Calculated properties

Formula	Symmetry	experimental value	Functional	Result
hafnium oxysulfide	No. 198	-	DFT-HSE06	calculated least direct gap 4.78 eV
BiGa4AsTe4	No. 156	-	DFT-HSE06	calculated least direct gap 0.72 eV
Cs2KCa2F7	No. 139	-	DFT-HSE06	calculated least direct gap 8.26 eV; density 3.59 g/cm³; energy above competing phases 23 meV/atom
2H β-gallium(II) selenide	-	smallest direct gap 1.97 eV (powder, diffuse reflectance)	DFT-HSE06	calculated least direct gap 1.66 eV
HfSeS2	No. 11	-	DFT-HSE06	calculated least direct gap 1.75 eV
thallium hexafluorogermanate	No. 146	-	DFT-HSE06	calculated least direct gap 6.04 eV
LiScMgSb2	No. 156	-	DFT-HSE06	calculated least direct gap 1.21 eV
Ca3In2P4	Pnnm	-	r2SCAN+rVV10	calculated least direct gap 1.10 eV
AuICl2	No. 20	-	DFT-HSE06	calculated least direct gap 1.55 eV
NaCl-type strontium sulphide	-	smallest direct gap 4.83 eV (NaCl structure, 2 K, at X), density 3.7 g/cm³ (cubic, 288 K)	HSE06+D3	calculated least direct gap 3.89 eV; density 3.79 g/cm³; energy above competing phases -386 meV/atom
TlC2O2	No. 12	-	DFT-HSE06	calculated least direct gap 2.87 eV
CsPdSe2	C2/m	-	DFT-HSE06	calculated least direct gap 1.74 eV